First-principles data

SrCa3La2As2O12 (P1) by r2SCANh => electronic dielectric constant 3.78, lowest zone-center optical phonon frequency 95 1/cm, ω$_{max}$(Γ) with LO–TO splitting 736 1/cm
G-lanthanum disilicate by r2SCAN with the gap of HSE06, with independent particles => largest principal value of the long-wavelength refractive index n$_{∞}$ 1.75, Wemple–DiDomenico oscillator energy 12.1 eV
MgZnS$_{2}$ (Pna2$_{1}$), temperature: 300 by HSE06 hybrid DFT => κ$_{L}$ along the highest-κ$_{L}$ direction (BTE, HSE06, 300 K) 13.42 W/m-K, average lattice thermal conductivity without isotope scattering at 300 K from the Boltzmann transport equation using HSE06 13.32 W/m-K, 4ph share of the total scattering rate of heat-carrying phonons at 300 K (HSE06 phonon BTE) 8.3 %, κ-weighted median phonon MFP (HSE06, BTE, 300 K) 172.2 nm, κ$_{lat}$ (a axis, 300 K, HSE06 BTE) 12.33 W/m-K, lattice thermal conductivity along the b axis at 300 K from the Boltzmann transport equation with HSE06 12.88 W/m-K
Fe$_{7}$Al$_{3}$ (C2/m) by r2SCAN+rVV10 => formation enthalpy -0.17 eV/atom
Nb$_{3}$Si (I$\bar{4}$), (310)-oriented surface by r2SCAN meta-GGA => specific surface energy 2.36 J/m^2
Y$_{4}$CoGe$_{8}$ (Cm) by r2SCAN meta-GGA => net magnetization 0.00 μB per atom
Sr$_{3}$Al$_{2}$P$_{4}$ (C2/c) by r2SCAN+rVV10 => r2SCAN-BTE phonon thermal conductivity at 300 K, maximised over all directions 3.01 W/m-K
tantalum ditelluride (P6$_{3}$/mmc) by DFT-LDA => average volume per atom 25.4 Å3/atom; vs measured: TaTe2 (C2/m): volume 26.32 Å³/atom (diffraction)
Hf$_{2}$Pd$_{3}$Au (P4mm), spin polarization neglected by r2SCAN meta-GGA => K$_{0}$ 175 GPa
La$_{5}$AsS$_{4}$ (I4/mmm) by r2SCAN meta-GGA => r.m.s. velocity on the Fermi surface 6.83 10⁵ m/s, ω$_{p}$ (E ∥ a) 4.74 eV, ω$_{p}$,b 4.74 eV, ω$_{p}$ (E ∥ c) 4.39 eV
GeV$_{3}$O$_{9}$ (Cc) by HSE06 hybrid DFT => κ-weighted median phonon MFP (HSE06, BTE, 300 K) 7.4 nm, 4ph share of the total scattering rate of heat-carrying phonons at 300 K (HSE06 phonon BTE) 33.1 %, κ$_{L}$/κ$_{L}$,bulk for a grain size of 50 nm (HSE06, 300 K) 81.9 %
Ta2Al4C5 (R-3m) by anisotropic Eliashberg theory in PBEsol, with spin-orbit coupling => Tc within anisotropic Migdal-Eliashberg theory (SOC included) 3.7 K
RbScO$_{2}$ (P6$_{3}$/mmc) by r2SCAN meta-GGA => net magnetization 0.00 μB per atom
AgCuCdSiTe$_{4}$ (I$\bar{4}$) by r2SCAN meta-GGA => r2SCAN-BTE phonon thermal conductivity at 300 K, maximised over all directions 2.20 W/m-K
CaAg$_{3}$Ge (P4/nmm) by r2SCAN+rVV10 => D$_{calc}$ 7.05 g/cc, energy relative to competing phases 99 meV atom⁻¹, crystal binding energy relative to isolated atoms 3.37 eV/atom, density of states at the Fermi energy 0.37 per eV per atom
AgFeV2O7 (P-1), temperature: 300, mass of: Ag, mass: 23.0 by Boltzmann equation in r2SCAN+U, with Ag's mass set to 23 => mean fractional linewidth ⟨Γ/ω⟩ at T = 300 K from the phonon BTE (r2SCAN+U, one element assigned a different mass) 4.43 %, fraction of κ$_{L}$ due to wave-like tunneling at 300 K from the r2SCAN+U Boltzmann transport equation with one element's atomic mass altered 31.77 %, four-phonon scattering fraction for heat-carrying phonons at 300 K (BTE, r2SCAN+U, one element's mass changed) 26.1 %, Λ$_{50}$ at 300 K (phonon BTE, r2SCAN+U, mass of one element changed) 7.3 nm